Computed values

Q: What does PBEsol give for the V(O) (q = 0) defect (4-fold site) in NbYO4 in P2/c, No. 13 (24 atoms/cell)?
A: The computed largest energy gap near the Fermi level is 2.237 eV and the computed occupied-unoccupied gap is 0.860 eV.
Experiment gives undoped NbYO4 (C2/c) a band gap of 4.4 eV (transmittance).

Task: estimate the LDA (VWN) result for Co substituting for Li in KLiTe in P4/nmm (under +1.5% of biaxial strain in the (001) plane, 25% Co).
Answer: computed largest energy gap near the Fermi level 0.418 eV and computed occupied-unoccupied gap 0.000 eV

Q: What does PBE give for the Cl(O) defect in O3-CoNaO2 in R-3m, No. 166 (Cl doping level: 7.14%)?
A: The computed largest energy gap near the Fermi level is 0.605 eV and the computed occupied-unoccupied gap is 0.000 eV.

Task: estimate the PBEsol result for the Ag(Zn) defect in ordered Cd0.75Zn0.25Se in P-43m, No. 215 (site fraction 1/4).
Answer: computed largest energy gap near the Fermi level 0.489 eV and computed occupied-unoccupied gap 0.000 eV

Q: What does HSE03 give for a freestanding sheet of ordered AlTe0.5Se0.5?
A: The computed largest energy gap near the Fermi level is 2.371 eV and the computed occupied-unoccupied gap is 2.371 eV.

Q: What does RPBE+D3 give for ordered In1.5Al0.5O3 in R3, No. 146?
A: The computed largest energy gap near the Fermi level is 1.707 eV and the computed occupied-unoccupied gap is 1.707 eV.

Task: estimate the PBEsol+D3(BJ) result for Zn3BeS3Se in R3m, No. 160.
Answer: computed largest energy gap near the Fermi level 1.839 eV and computed occupied-unoccupied gap 1.839 eV

Task: estimate the PBE result for the S(i) (q = 0) defect in ordered CdS0.4Se0.2Te0.4 in Cm, No. 8 (30 atoms/cell).
Answer: computed largest energy gap near the Fermi level 0.242 eV and computed occupied-unoccupied gap 0.242 eV

Q: What does HSEsol give for GeSi2 in P-3m1, No. 164?
A: The computed largest energy gap near the Fermi level is 0.940 eV and the computed occupied-unoccupied gap is 0.940 eV.

Task: estimate the HSE03 result for Sr2ZrSnO6 in I4/m.
Answer: computed largest energy gap near the Fermi level 5.534 eV and computed occupied-unoccupied gap 5.534 eV

Task: estimate the PBE0 result for ordered Zr0.5Ti0.5SiO4 in Pm, No. 6.
Answer: computed largest energy gap near the Fermi level 6.799 eV and computed occupied-unoccupied gap 6.799 eV

Task: estimate the HSE03 result for Y2PF3 in Cmmm, No. 65.
Answer: computed largest energy gap near the Fermi level 1.508 eV and computed occupied-unoccupied gap 1.508 eV